Task: estimate the r²SCAN+U result for monoclinic ZnFeF$_5$ (space group P2$_1$/c, no. 14).
Answer: bulk over shear modulus 0.99, longitudinal sound speed 3.94 km/s, transverse sound speed 2.59 km/s, mean sound speed 2.83 km/s, Debye temperature 363 K and minimum lattice thermal conductivity 0.94 W/(m K)

Q: What does r2SCAN give for orthorhombic Sc$_6$Zn$_5$Si (space group Cmmm, no. 65) (remark: metallic, and in good metals electrons carry most of the heat)?
A: The bulk over shear modulus is 1.74, the longitudinal sound speed is 5.63 km/s, the transverse sound speed is 3.21 km/s, the mean sound speed is 3.57 km/s, the Debye temperature is 404 K and the minimum lattice thermal conductivity is 0.97 W/(m K).

Q: What does r²SCAN+rVV10 give for cubic ordered In$_{0.125}$Ga$_{0.875}$Sb (space group F-43m, no. 216)?
A: The bulk over shear modulus is 1.67, the longitudinal sound speed is 4.17 km/s, the transverse sound speed is 2.41 km/s, the mean sound speed is 2.67 km/s, the Debye temperature is 258 K and the minimum lattice thermal conductivity is 0.53 W/(m K).

Task: estimate the r²SCAN+rVV10 result for tellurite (tellurium(IV) oxide).
Answer: bulk over shear modulus 1.98, longitudinal sound speed 3.33 km/s, transverse sound speed 1.83 km/s, mean sound speed 2.04 km/s, Debye temperature 245 K and minimum lattice thermal conductivity 0.63 W/(m K)
Measurements on TeO2 (P41212) find a transverse speed of sound of 0.617 km/s (slow shear wave). Measurements on TeO2 (P43212) find a mean speed of sound of 1.907 km/s (single crystal, 303 K) and a Debye temperature of 231.9 K (single crystal, 303 K, from elastic constants, resonant ultrasound elastic constants). Measurements on TeO2 (tetragonal, P41212) find a longitudinal speed of sound of 3.512 km/s (298 K, Hill average from single-crystal constants, ultrasonic pulse).

Q: What does r2SCAN give for trigonal LaGaSn (space group P3m1, no. 156) (remark: metallic, and in good metals electrons carry most of the heat)?
A: The bulk over shear modulus is 1.51, the longitudinal sound speed is 4.15 km/s, the transverse sound speed is 2.46 km/s, the mean sound speed is 2.73 km/s, the Debye temperature is 270 K and the minimum lattice thermal conductivity is 0.56 W/(m K).

Task: estimate the r²SCAN+rVV10 result for triclinic C$_{30}$H$_{20}$Cd$_3$N$_{14}$S$_{12}$ (space group P-1, no. 2).
Answer: bulk over shear modulus 2.16, longitudinal sound speed 3.31 km/s, transverse sound speed 1.77 km/s, mean sound speed 1.98 km/s, Debye temperature 247 K and minimum lattice thermal conductivity 0.67 W/(m K)

Task: estimate the r2SCAN result for hexagonal Ca$_2$Ru$_{12}$P$_7$ (space group P-6, no. 174) (remark: metallic, and in good metals electrons carry most of the heat).
Answer: bulk over shear modulus 2.27, longitudinal sound speed 6.46 km/s, transverse sound speed 3.41 km/s, mean sound speed 3.81 km/s, Debye temperature 468 K and minimum lattice thermal conductivity 1.3 W/(m K)

Task: estimate the r2SCAN result for monoclinic Ca$_2$Cu$_2$Au (space group C2/m, no. 12) (remark: metallic, and in good metals electrons carry most of the heat).
Answer: bulk over shear modulus 2.39, longitudinal sound speed 3.72 km/s, transverse sound speed 1.93 km/s, mean sound speed 2.16 km/s, Debye temperature 230 K and minimum lattice thermal conductivity 0.54 W/(m K)

Q: What does r2SCAN give for monoclinic tantalum diphosphide (space group C2/m, no. 12) (remark: metallic, and in good metals electrons carry most of the heat)?
A: The bulk over shear modulus is 1.41, the longitudinal sound speed is 6.30 km/s, the transverse sound speed is 3.81 km/s, the mean sound speed is 4.21 km/s, the Debye temperature is 498 K and the minimum lattice thermal conductivity is 1.2 W/(m K).

Q: What does r2SCAN give for orthorhombic Sc$_2$ZrGa$_4$ (space group Immm, no. 71) (remark: metallic, and in good metals electrons carry most of the heat)?
A: The bulk over shear modulus is 1.64, the longitudinal sound speed is 5.41 km/s, the transverse sound speed is 3.14 km/s, the mean sound speed is 3.48 km/s, the Debye temperature is 389 K and the minimum lattice thermal conductivity is 0.92 W/(m K).

Task: estimate the r2SCAN result for Sr4CaYCu4Ga2O14 (space group C2) (remark: metallic, and in good metals electrons carry most of the heat).
Answer: bulk over shear modulus 2.00, longitudinal sound speed 6.20 km/s, transverse sound speed 3.40 km/s, mean sound speed 3.79 km/s, Debye temperature 482 K and minimum lattice thermal conductivity 1.3 W/(m K)

Q: What does r2SCAN give for trigonal PbB$_2$O$_3$F$_2$ (space group P31m, no. 157)?
A: The bulk over shear modulus is 1.27, the longitudinal sound speed is 4.94 km/s, the transverse sound speed is 3.06 km/s, the mean sound speed is 3.38 km/s, the Debye temperature is 460 K and the minimum lattice thermal conductivity is 1.3 W/(m K).

Q: What does r2SCAN give for orthorhombic Ca$_2$YPd$_3$ (space group Cmmm, no. 65) (remark: metallic, and in good metals electrons carry most of the heat)?
A: The bulk over shear modulus is 2.39, the longitudinal sound speed is 4.04 km/s, the transverse sound speed is 2.09 km/s, the mean sound speed is 2.34 km/s, the Debye temperature is 250 K and the minimum lattice thermal conductivity is 0.59 W/(m K).

Task: estimate the r2SCAN result for ZrTiPd (space group I4mm) (remark: metallic, and in good metals electrons carry most of the heat).
Answer: bulk over shear modulus 3.17, longitudinal sound speed 5.08 km/s, transverse sound speed 2.39 km/s, mean sound speed 2.69 km/s, Debye temperature 306 K and minimum lattice thermal conductivity 0.80 W/(m K)

Task: estimate the r2SCAN result for La5In2Ga (space group Pbam) (remark: metallic, and in good metals electrons carry most of the heat).
Answer: bulk over shear modulus 1.96, longitudinal sound speed 3.33 km/s, transverse sound speed 1.83 km/s, mean sound speed 2.04 km/s, Debye temperature 192 K and minimum lattice thermal conductivity 0.39 W/(m K)

Q: What does r2SCAN give for Bi2CuScS5 (space group Cmc21)?
A: The bulk over shear modulus is 1.27, the longitudinal sound speed is 3.13 km/s, the transverse sound speed is 1.94 km/s, the mean sound speed is 2.14 km/s, the Debye temperature is 224 K and the minimum lattice thermal conductivity is 0.48 W/(m K).